{"compound": "Zn3Ga3Sb2AsS3", "space_group": "Cm, monoclinic", "method": "HSE06 hybrid DFT", "calculated band gap [eV]": 1.06}
{"compound": "Sc6Sn2C", "space_group": "Fm-3m", "method": "HSE12", "lowest optical phonon at the zone centre (negative if imaginary) [cm⁻¹]": 109.4}
{"compound": "YCuMnGe2", "space_group": "I-4m2, tetragonal", "system": "+1.5% [110] uniaxial strain, lateral dimensions fixed", "method": "HISS", "calculated band gap [eV]": 0.00}
{"compound": "SrTe", "space_group": "P63/mmc", "system": "-2.4% uniaxial strain along [11-20]", "method": "revPBE0", "calculated smallest direct gap [eV]": 3.495, "measured": "unstrained SrTe (Fm-3m): smallest direct gap = 3.6 eV (optical spectroscopy)"}
{"compound": "La2AuSb", "space_group": "P4/mmm, tetragonal", "method": "AM05", "density of states within about 0.2 eV of the Fermi level [states/eV per atom]": 1.004, "mean Fermi velocity [10⁵ m/s]": 2.903}
{"compound": "CdAl2Te4", "space_group": "P4/nbm", "method": "MS2", "remark": "doubtful: it includes the strain energy of another functional's geometry", "formation energy [eV/atom]": -0.30}
{"compound": "CuHg2AlS4", "space_group": "I-42m, tetragonal", "method": "PBEsol+D3(BJ)", "formation energy [eV/atom]": -0.59}
{"compound": "TlScF6", "space_group": "R-3, rhombohedral", "method": "DFT (PBEsol)", "mean electronic relative permittivity": 2.535, "long-wavelength refractive index (mean over directions)": 1.592, "birefringence (extraordinary less ordinary index)": 0.018}